InTaCl8 (P2) was studied in PBE+D3(BJ) (remark: doubtful), where its m_h* (harmonic average over directions) equals 3.604 mₑ. Within HSE06@PBE, HgPbTe2 (R3m) (+1.2% (0001) biaxial strain) is found to have a calculated lowest direct bandgap of 1.133 eV. ordered GaP0.5Sb0.5 (Pmm2) was studied in GGA-PBEsol, where its calculated lowest direct bandgap equals 0.183 eV. ZnHgCdS3 (P3m1) (+1% (0001) biaxial strain) was studied in GGA-PBE, where its lattice parameter a equals 4.129 Å, its unit cell dimension c equals 10.02 Å, its density equals 5.328 g/cm³, its nearest-neighbor distance averaged over all atoms equals 2.474 Å, its shortest bond length from Zn to its first coordination sphere equals 2.347 Å and its longest Zn–neighbour distance in the first coordination sphere equals 2.474 Å. Within GGA-PBE, C11Si (Cm) is found to have a density of 3.410 g/cm³, a nearest-neighbor distance averaged over all atoms of 1.568 Å, a lattice parameter a of 13.73 Å, a b-axis length of 2.623 Å, a unit cell dimension c of 4.590 Å and a β (conventional cell) of 109.3 deg. Cr2F5 (C2/c) was studied in DFT-LDA, where its largest on-site spin moment equals 3.552 μB. Experiment gives it an ordered moment of 2.66 μB (for Cr, 2 K, neutron powder diffraction). CaBaOSe (P4/mmm) (at 1.5 gigapascals) was studied in GLLB-SC, where its CBM effective mass equals 0.43 mₑ. Within mBJ, ordered Sn0.5Si0.5O2 (P21) (at 3 gigapascals) is found to have a calculated E_g of 4.11 eV. Sn2NS (P4/mmm) was studied in PET-MAD-S 1.6 (machine-learned potential), where its volume per atom equals 19.1 Å³/atom. fcc Ca (Fm-3m) was studied in r²SCAN (remark: doubtful: the average over energy may be far from the value at the Fermi level itself, and can even change the other way), where its N(E) within ~0.2 eV of E_F equals 1.197 states/eV per atom. Within GW (G₀W₀@PBE), Ga2AlPAs2 (I-4m2) (-1.2% biaxial strain in the (100) plane) is found to have a calculated E_g of 1.81 eV. NbZrTi2O8 (P-4m2) was studied in GGA-PBEsol, where its total magnetic moment per atom equals 0.07 Bohr magnetons per atom. Within optB88-vdW, AlBiSb2Te6 (R3m) (+2.4% (0001) biaxial strain) (remark: doubtful: the gap is so narrow that the bands may be crossed or inverted) is found to have a calculated lowest direct bandgap of 0.340 eV. Ni4PdCoFe2 (C2/m) (+1.5% strain applied along the [010] axis) was studied in MACE-MPA-0 (machine-learned potential), where its volume per atom equals 11.9 Å³/atom. ordered InSe0.5S0.5 (P-6m2) was studied in PBE+D3(BJ), where its ΔE_f equals -0.53 eV/atom. Al2FeHf3C (Fd-3m) was studied in GGA-PBE, where its lattice parameter a equals 12.00 Å.